Computed values

- Ti2NbC3 in Pnma: r²SCAN shear modulus 210 GPa, Young's modulus 505 GPa
- Zr2WSi2 in P4/mbm: r²SCAN volume 17.0 Å³ per atom
- La2MgHfO6 in R-3: r2SCAN+U, at the ground state's structure estimated EC − E_5d(Ce³⁺) 0.74 eV
- Ca3Al2Si3O12 in Ia-3d: PBEsol ΔSCF, scaled to measurement estimated position of the lowest-energy 4f–5d absorption of trivalent cerium 2.65 eV